| Crystal | Symmetry | System | Functional | Result | experiment |
|---|---|---|---|---|---|
| rhombohedral Li2RbSbBr6 | R-3, No. 148 | (0001)-plane biaxial strain: +0.8% | DSH | calculated Eg (direct) 4.991 eV | - |
| orthorhombic GeSi5C2 | Pmm2, No. 25 | - | GFN1-xTB (tight binding) | calculated Eg (direct) 0.649 eV | - |
| AlN | F-43m | +3.38% shear strain between [110] and [001] | HSE06 | calculated Eg (direct) 5.404 eV | AlN (F-43m): smallest direct gap = 5.93 eV (film, spectroscopic ellipsometry) |
| Ga5AlP2As4 | R3 | +3.6% uniaxial strain along [1-100], other dimensions held | DD-r2SCANH | calculated Eg (direct) 1.387 eV | - |
| trigonal Sn3SeS5 | P3m1, No. 156 | (0001)-plane biaxial strain: +0.75% | evGW0@r2SCAN | calculated Eg (direct) 2.332 eV | - |
| triclinic AlGaCdSeS2Te | P1, No. 1 | - | HSE06 | calculated Eg (direct) 2.545 eV | - |
| rhombohedral Bi2S3 | R-3m, No. 166 | - | r2SCAN+D3(BJ) | calculated Eg (direct) 1.020 eV | Bi2S3 (Pnma): smallest direct gap = 1.7 eV (electrodeposited film) |
| β-SrBr2 | - | - | LDA | calculated Eg (direct) 4.134 eV | - |
| monoclinic Si4GeSn3 | P2, No. 3 | -1.2% [001] uniaxial strain | HSE06 | calculated Eg (direct) 0.282 eV; total energy per atom referenced to zero strain 0.994 meV per atom; tension-positive uniaxial stress -1.033 GPa | - |
| tetragonal SnGe3Si6 | I-4m2, No. 119 | -3% [110] uniaxial strain | r2SCAN | calculated Eg (direct) 0.394 eV | - |
| trigonal MoW3S5Se3 | P3m1, No. 156 | uniaxial strain ∥ [11-20]: +1.6%, transverse dimensions constant | HSE06+D3(BJ) | calculated Eg (direct) 1.607 eV; total energy per atom referenced to zero strain 3.562 meV per atom; tension-positive uniaxial stress 4.000 GPa | - |
| rhombohedral SnBaK2I6 | R3, No. 146 | +0.8% [11-20] uniaxial strain | r2SCAN | calculated Eg (direct) 3.258 eV | - |